Task: estimate the DFT-r2SCAN result for Ta2PtAl3 (R-3m).
Answer: volume 15.4 Å^3/atom

Task: estimate the WC result for Cs2AgI (R3m) (remark: doubtful: it includes the strain energy of another functional's geometry).
Answer: heat of formation -0.68 eV atom⁻¹

Q: What does DFT (LDA) give for HfIrCu4 (F-43m)?
A: The volume is 12.6 Å^3/atom.

Q: What does DFT-PBEsol give for In3GaAl2As6 (P-4m2)?
A: The harmonic average of the effective mass of holes over crystal directions is 0.071 m0, the polycrystalline shear modulus in the Voigt-Reuss-Hill approximation is 32.55 GPa, the aggregate Young's modulus Y (VRH) is 83.31 GPa, the c11 is 113.6 GPa and the c12 is 27.62 GPa.

Q: What does PET-MAD-S 1.6 (machine-learned potential) give for La2AgIn3 (P3m1) (P = 6 GPa)?
A: The volume is 24.6 Å^3/atom.

Task: estimate the DFT-HSE06 result for SiO2 (P6322).
Answer: volume 15.9 Å^3/atom
In the lab, SiO2 (P3121) shows a volume of 12.62 Å³/atom (diffraction).

Task: estimate the DFT (LDA) result for Y2SnS (R-3m).
Answer: B0 86 GPa

Task: estimate the DFT-PBEsol result for SrYAgS3 (Cmcm).
Answer: volume 22.1 Å^3/atom

Task: estimate the MACE-MPA-0 (machine-learned potential) result for TaCuAl (Imma).
Answer: volume 14.4 Å^3/atom

Task: estimate the PET-OMAD-S (machine-learned potential) result for MgNa2SiSe4 (I-42m) (remark: without LO-TO splitting).
Answer: ω_max(Γ) 433 cm⁻¹

Task: estimate the DFT-PBEsol result for CuO (F-43m) (+1.2% axial strain in the [110] direction) (remark: without LO-TO splitting).
Answer: ω_max(Γ) 326 cm⁻¹
As measured, unstrained CuO (monoclinic (tenorite), C2/c) has a highest zone-centre phonon of 625 cm⁻¹ (powder, 300 K, Raman spectroscopy).

Task: estimate the WC result for InSe (Pnnm) (remark: doubtful: it relaxed to a cell whose proportions differ from the given one's by over 8%).
Answer: calculated Eg 0.11 eV
Experimentally, InSe (phase not stated) has a band gap of 1.3 eV (300 K).

Q: What does mBEEF give for AgNO3 (R-3c) (applied [0001]–[11-20] shear of +3%)?
A: The calculated min. direct gap is 2.277 eV.

Task: estimate the DFT-r2SCAN result for Ag4Sn2Se3STe2 (P1) (remark: without LO-TO splitting).
Answer: ω_max(Γ) 336 cm⁻¹

Q: What does r²SCAN+SOC give for Cs3RbCa4As2Sb2 (I4mm)?
A: The average electron effective mass is 0.26 m0.

Q: What does DFT-r2SCAN give for ordered Cd0.5Hg0.5S (P3m1) (3:3 superlattice)?
A: The volume is 25.7 Å^3/atom.

Task: estimate the DFT (LDA) result for LaNiBi (F-43m) (applied [001]–[110] shear of +2.4%) (remark: without LO-TO splitting).
Answer: ω_max(Γ) 150 cm⁻¹

Q: What does PET-OMat-S (machine-learned potential) give for ScIn2YN4 (C2/m)?
A: The wavenumber of the lowest-lying optical phonon at the Brillouin zone centre (negative if imaginary) is 113.0 cm⁻¹.

Q: What does PBEsol+DMFT give for ilmenite NaNbO3?
A: The long-time d-shell moment in the paramagnet (maximum over sites) is 0.014 Bohr magnetons and the largest equal-time local magnetic moment of any d shell is 1.363 Bohr magnetons.

Task: estimate the DFT-PBEsol result for MgCd2HgSe4 (Amm2).
Answer: heat of formation -0.63 eV atom⁻¹

Task: estimate the LDA+SOC result for Na2ThP2 (P-3m1).
Answer: average electron effective mass 0.56 m0

Q: What does DFT-HSE06 give for HfWSe2Te2 (P-6m2) (in the unit cell of VWSe2Te2)?
A: The calculated Eg is 0.00 eV.

Task: estimate the WC result for MoSi2-type Ti2Pd (I4/mmm) (-0.75% biaxial strain parallel to (110)).
Answer: near-Fermi-level density of states (DOS, window half-width ≈ 0.2 eV) 0.629 states/eV per atom and mean Fermi velocity ⟨vF⟩ 4.112 10⁵ m/s

Q: What does SevenNet-l3i5 (machine-learned potential) give for MgHg3S2Te2 (Pm) (+0.8% biaxial strain in the (001) plane)?
A: The volume is 31.1 Å^3/atom.